Within WC, CaFeNiSi2 (I-4m2) (-2% biaxial strain in the (001) plane) is found to have a calculated band-gap energy of 0.00 eV.

Pb3ZnS4 (P-43m) was studied in r²SCAN, where its harmonic mean of the directional hole effective masses equals 0.629 m₀ and its median optical transition energy equals 4.592 eV.

Within GFN1-xTB (tight binding), brookite TiO2 (Pbca) (+4.5% shear strain between [010] and [001]) is found to have a harmonic mean of the directional hole effective masses of 3.516 m₀, an energy difference ΔE with respect to the unstrained lattice of 3.722 meV atom⁻¹ and a σ_shear of 2.767 GPa. Experiment gives unstrained TiO2 (anatase, I41/amd) a hole mass of 0.8 m_e.

Within LDA, Ni2CuSn (P4/mmm) is found to have a volume of 12.4 Å^3/atom. In the lab, Ni2CuSn (Fm-3m) shows a volume of 13.05 Å³/atom (diffraction).

niobium monotelluride (P63/mmc) (+1% biaxial strain in the (11-20) plane) was studied in r²SCAN, where its εzz (z normal to the (11-20) plane) equals -0.944 %.

ordered CrGe2Se0.5Te2.5 (C2/m) was studied in r²SCAN, where its magnetic moment equals 0.67 μB/atom.

Sr3HfTiO7 (I4mm) (+0.75% biaxial strain in the (110) plane) was studied in vdW-DF-cx, where its calculated band-gap energy equals 1.83 eV.

Within GGA-PBEsol, Mn4FePtCo4 (P4mm) is found to have an elastic modulus C13 of 189.2 GPa, an elastic modulus C33 of 285.9 GPa, an elastic modulus C44 of 145.3 GPa, a largest local spin magnetic moment μ_spin of 2.736 μ_B, a Poisson's ratio (Voigt–Reuss–Hill average) of 0.306 and a longitudinal wave velocity of the polycrystalline aggregate of 5.850 km s⁻¹.

AcRuCoO6 (P-31m) was studied in PET-OMat-S (machine-learned potential), where its G_VRH equals 35.89 GPa, its isotropic Young's modulus in the Voigt–Reuss–Hill (VRH) scheme equals 96.71 GPa, its highest phonon frequency at q = 0 for the cell used in the calculation equals 636.0 1/cm, its ΔE vs. P312 order equals 69.58 meV atom⁻¹, its Poisson's ratio (Voigt–Reuss–Hill average) equals 0.347 and its longitudinal wave velocity of the polycrystalline aggregate equals 4.824 km s⁻¹.

Au2GaAl2 (Cmc21) was studied in GGA-PBEsol, where its volume equals 17.4 Å^3/atom.

RbAlI4O12 (C2) was studied in M06-HF, where its calculated lowest direct band-gap energy E_dir equals 11.00 eV.

Within optB86b-vdW, YB12 (Fm-3m) is found to have a volume of 8.1 Å^3/atom. As measured, it has a volume of 8.11 Å³/atom (diffraction).